{"formula": "zinc metasilicate", "sg": "Imm2", "case": "uniaxially strained by -1.2% along [100]", "xc": "DFT (PBEsol)", "lattice constant a [Å]": 2.718, "lattice constant b [Å]": 10.89, "lattice constant c [Å]": 5.882, "density [g/cm³]": 5.394, "mean distance to the nearest neighbour [Å]": 1.830, "shortest distance from Zn to its first shell of neighbours [Å]": 1.976, "experiment": "unstrained ZnSiO3 (ilmenite, R-3): density = 5.253 g/cm³ (X-ray density, powder X-ray diffraction)"}
{"formula": "hexagonal gallium(III) phosphide", "case": "under biaxial strain of +1.5% in the (0001) plane", "xc": "r2SCAN meta-GGA", "lattice constant a [Å]": 3.900, "lattice constant c [Å]": 6.306, "density [g/cm³]": 4.027, "mean distance to the nearest neighbour [Å]": 2.373, "shortest distance from Ga to its first shell of neighbours [Å]": 2.373, "longest distance from Ga to its first shell of neighbours [Å]": 2.383, "experiment": "GaP (P63mc): a = 3.842, c = 6.335 Å (nanostructure, synchrotron X-ray diffraction); unstrained GaP (cubic -43m, F-43m): density = 4130 kg/m³"}
{"formula": "Rb2PdC2", "sg": "P-3m1", "xc": "DFT (PBEsol)", "lattice constant a [Å]": 5.334, "lattice constant c [Å]": 5.234, "density [g/cm³]": 3.880, "mean distance to the nearest neighbour [Å]": 2.154, "experiment": "a = 5.357, c = 5.289 Å (298 K, neutron powder diffraction)"}
{"formula": "AlInO3", "sg": "R32", "case": "uniaxially strained by +2.25% along [1-100]", "xc": "DFT (PBEsol)", "lattice constant a [Å]": 5.268, "lattice constant c [Å]": 13.54, "density [g/cm³]": 5.904, "mean distance to the nearest neighbour [Å]": 1.968, "shortest distance from O to its first shell of neighbours [Å]": 1.910, "longest distance from O to its first shell of neighbours [Å]": 2.096}
{"formula": "Tl3In3LuMg", "sg": "P-4m2", "xc": "DFT (PBEsol)", "lattice constant a [Å]": 4.539, "lattice constant c [Å]": 9.572, "density [g/cm³]": 9.741, "mean distance to the nearest neighbour [Å]": 3.210, "shortest distance from Tl to its first shell of neighbours [Å]": 3.210, "longest distance from Tl to its first shell of neighbours [Å]": 3.329}
{"formula": "1T-platinum(IV) selenide", "xc": "rev-vdW-DF2", "lattice constant a [Å]": 3.784, "lattice constant c [Å]": 4.977, "density [g/cm³]": 9.498, "mean distance to the nearest neighbour [Å]": 2.539, "experiment": "a = 3.724, c = 5.062 Å (trigonal, C6), density = 9.53 g/cm³"}
{"formula": "ordered In0.5Al0.5P0.5As0.5", "sg": "Pmm2", "case": "uniaxially strained by +0.5% along [001]", "xc": "DFT (PBEsol)", "lattice constant a [Å]": 4.060, "lattice constant b [Å]": 4.087, "lattice constant c [Å]": 5.801, "density [g/cm³]": 4.273, "mean distance to the nearest neighbour [Å]": 2.452, "shortest distance from As to its first shell of neighbours [Å]": 2.461}
{"formula": "Nb2Ta2HfN5", "sg": "I4mm", "case": "under biaxial strain of -1.6% in the (001) plane", "xc": "DFT (PBEsol)", "lattice constant a [Å]": 3.047, "lattice constant c [Å]": 22.48, "density [g/cm³]": 12.67, "mean distance to the nearest neighbour [Å]": 2.164, "shortest distance from Nb to its first shell of neighbours [Å]": 2.163, "longest distance from Nb to its first shell of neighbours [Å]": 2.408}
{"formula": "hexagonal niobium diboride", "case": "uniaxially strained by +2% along [0001]", "xc": "DFT (PBEsol)", "lattice constant a [Å]": 3.079, "lattice constant c [Å]": 3.357, "density [g/cm³]": 6.899, "mean distance to the nearest neighbour [Å]": 2.000, "shortest distance from Nb to its first shell of neighbours [Å]": 2.445, "longest distance from Nb to its first shell of neighbours [Å]": 2.445, "experiment": "unstrained NbB2 (ε, hexagonal, P6/mmm): a = 3.089, c = 3.303 Å, density = 7 g/cm³ (theoretical density)"}
{"formula": "sphalerite (zinc(II) sulfide)", "case": "under biaxial strain of +1% in the (111) plane", "xc": "DFT (PBEsol)", "lattice constant a [Å]": 5.379, "density [g/cm³]": 4.158, "mean distance to the nearest neighbour [Å]": 2.322, "shortest distance from Zn to its first shell of neighbours [Å]": 2.322, "longest distance from Zn to its first shell of neighbours [Å]": 2.332, "strain normal to the (111) plane [%]": -0.596, "experiment": "unstrained ZnS (F-43m): a = 5.41 Å (quoted from Landolt-Börnstein); unstrained ZnS (cubic (-43m), F-43m): density = 4.087 g/cm³ (single crystal)"}
{"formula": "H4NF", "sg": "P63mc", "xc": "DFT (PBE)", "lattice constant a [Å]": 4.445, "lattice constant c [Å]": 7.214, "density [g/cm³]": 0.997, "mean distance to the nearest neighbour [Å]": 1.153, "experiment": "a = 4.439, c = 7.163 Å (wurtzite, X-ray diffraction), density = 1.015 g/cm³ (solid, printed as specific gravity)"}
{"formula": "Sn6SSe2Te3", "sg": "C2/m", "case": "+1% biaxial strain in the (001) plane", "xc": "DFT (PBEsol)", "lattice constant a [Å]": 7.538, "lattice constant b [Å]": 13.06, "lattice constant c [Å]": 7.353, "density [g/cm³]": 6.276, "mean distance to the nearest neighbour [Å]": 2.983, "shortest distance from Se to its first shell of neighbours [Å]": 2.987}
{"formula": "GaGd3Sb3", "sg": "Cmce", "xc": "PBE+U", "lattice constant a [Å]": 19.33, "lattice constant b [Å]": 6.491, "lattice constant c [Å]": 12.95}
{"formula": "MnP-type tungsten monophosphide", "case": "uniaxially strained by +1% along [100]", "xc": "DFT (PBE)", "lattice constant a [Å]": 5.812, "lattice constant b [Å]": 3.263, "lattice constant c [Å]": 6.228, "density [g/cm³]": 12.08, "mean distance to the nearest neighbour [Å]": 2.480, "shortest distance from W to its first shell of neighbours [Å]": 2.480, "experiment": "WP (MnP-type orthorhombic, Pnma): a = 5.722, b = 3.243, c = 6.211 Å (300 K, Pnma setting, powder X-ray diffraction, on the paper's own axes); unstrained WP (MnP-type, Pnma): density = 12.3 g/cm³"}
{"formula": "Ag3Li3Cl5Br", "sg": "P3m1", "xc": "DFT (PBEsol)", "lattice constant a [Å]": 3.714, "lattice constant c [Å]": 18.87, "density [g/cm³]": 4.432, "mean distance to the nearest neighbour [Å]": 2.640}
{"formula": "ScInAg2O4", "sg": "P-3m1", "case": "under biaxial strain of +2% in the (0001) plane", "xc": "DFT (PBEsol)", "lattice constant a [Å]": 3.295, "lattice constant c [Å]": 12.30, "density [g/cm³]": 6.311, "mean distance to the nearest neighbour [Å]": 2.080, "shortest distance from Ag to its first shell of neighbours [Å]": 2.049, "longest distance from Ag to its first shell of neighbours [Å]": 2.066}